[PBEsol] IrAl6Si2 [P31m] (remark: doubtful): DOS within ~0.4 eV of EF = 0.272 states/eV per atom
[PBEsol] Ti2Si [P-62m], (10-10) facet, 5.9 Å thick film: surface energy per unit area = 2.6 J/m²
[optB88-vdW] beta-BiI: computed widest band gap in the vicinity of the Fermi level = 0.730 eV, computed occupied-unoccupied gap = 0.730 eV; vs experiment: band gap = 0.14 eV (ARPES on cleaved)
[PET-OMat-S (machine-learned potential)] Sc3As2Se [Immm], (010) facet, 10.8 Å thick film: surface energy per unit area = 0.6 J/m²
[PBEsol] Cr2NbMoN4 [P3m1], (11-20) facet, 4.2 Å thick film: work function Φ = 4.0 eV
[HSE06] Np2Rh2In [P4/mbm]: DOS within ~0.2 eV of EF = 0.509 states/eV per atom, spin polarization near the Fermi level = 13.89 %, largest local spin magnetic moment μ_spin = 3.154 μB
[r²SCAN] Zr2O [P-31m], neutral oxygen self-interstitial, Zr-rich environment, 27 atoms per supercell: formation energy = 1.1 eV
[PBEsol] InGa5PAs5 [Pm], zinc atom occupying a gallium lattice site (site 4 of 5), 1/10 substitution: ΔE_sub = 0.7 eV
[PBEsol] Cs2SnCl2At2 [I4/mmm]: volume per atom = 42 A^3/atom
[PET-OMat-S (machine-learned potential)] ZrPd7As2 [I4/mmm], (100) facet, 8.1 Å thick film: surface energy per unit area = 1.2 J/m²
[PBEsol] GeSi4C2 [Cm], tin atom occupying a silicon lattice site (site 5 of 8), 1/24 substitution: DOS within ~0.4 eV of EF = 0.236 states/eV per atom
[GAM] VNi2Ga [P4/mmm], (110) facet, 7.4 Å thick film: work function Φ = 4.3 eV